Simulation summary

## Rh3Si in I-4
DFT-r2SCAN results
calculated density: 10.39 g/cc
cohesive energy: 5.73 eV per atom
electronic density of states at the Fermi level N(EF): 0.885 per eV per atom

## gamma-gallium monoselenide
vdW-DF-cx results
calculated density: 5.04 g/cc
energy relative to competing phases: -67 meV per atom
experiment: GaSe (hexagonal (lamellar)): density 5.01 g/cm³

## SrTa3O4 in P4mm
DFT-r2SCAN results
magnetization M: 0.00 μB per atom

## CaAgTe2 in P21
DFT-r2SCAN results
E_form: -0.98 eV per atom

## Li4Ga3AlGe4 in P-4m2
DFT-PBEsol results
shear modulus: 47.9 GPa
Young's modulus (Y): 112 GPa

## YBiIrO5 in Pnma
r²SCAN+rVV10 results
average volume per atom: 14.1 Å³/atom

## KMn2F7 in Cmce
r²SCAN+U results
magnetization M: 0.00 μB per atom

## Co3H3SiO8 in P2/m
a learned potential, on a structure that the potential relaxed and DFT didn't results
volume after relaxation with a machine-learning interatomic potential instead of DFT: 6.94 Å³/atom
MLIP formation energy (MLIP-relaxed structure, no DFT relaxation): -1.573 eV per atom
machine-learned force field energy above the hull of competing phases (MLFF-optimised geometry, not optimised by DFT): 89 meV per atom

## Zr3TiN5 in C2/m
DFT-r2SCAN results
average volume per atom: 11.6 Å³/atom

## CsRaAs in F-43m
DFT-r2SCAN results
shear modulus: 7 GPa
Young's modulus (Y): 18 GPa

## La2NiInO6 in Pc
r²SCAN+U results
E_form: -2.65 eV per atom

## Mn4CuAl4Ge in P4/m
DFT-r2SCAN results
shear modulus: 73 GPa
Young's modulus (Y): 176 GPa

## Y3MnO6 in P1
r²SCAN+U results
computed VBM–CBM gap: 1.68 eV

## Cu3Si2Bi3 in P21/c
r²SCAN+rVV10 results
calculated density: 8.59 g/cc
energy relative to competing phases: 95 meV per atom
cohesive energy: 3.66 eV per atom
electronic density of states at the Fermi level N(EF): 0.23 per eV per atom

## FeScGeSe5 in P21/m
r²SCAN+rVV10 results
average volume per atom: 25.4 Å³/atom

## YMn2GaZr2N6 in Cm
DFT-HSE06 results
computed VBM–CBM gap: 2.59 eV

## Mo2Fe3Si in P63/mmc
DFT-r2SCAN results
shear modulus: 123 GPa
Young's modulus (Y): 311 GPa

## SnRu2Se4 in Fd-3m
r²SCAN+rVV10 results
average volume per atom: 22.1 Å³/atom

## W5Si2 in P4/nmm
DFT-r2SCAN results
E_form: -0.13 eV per atom

## LaRhB in P4/nmm
DFT-r2SCAN results
remark: the magnetic order is undecided
maximum magnetic moment on an individual atom: 0.16 Bohr magnetons
spontaneous magnetization: 0.11 T
Fermi-level spin polarization magnitude: 2 %

## ZrTiO4 in P21/c
DFT-r2SCAN results
shear modulus: 77 GPa
Young's modulus (Y): 195 GPa
experiment: ZrTiO4 (alloy, Pbcn): Young's modulus 161 GPa (impulse excitation on ceramics of several porosities)

## FePdF4 in P-3
r²SCAN+U results
calculated density: 4.56 g/cc
energy relative to competing phases: 85 meV per atom
electronic density of states at the Fermi level N(EF): 0.08 per eV per atom

## Ag(HF)(NO3) in P212121
G0W0@r²SCAN results
min. Eg^dir (G0W0, r2SCAN start): 5.21 eV
minimum direct gap minus fundamental gap from G0W0 on top of r2SCAN: 0.15 eV

## FeCoCu2Be3 in I4mm
DFT-r2SCAN results
E_form: -0.13 eV per atom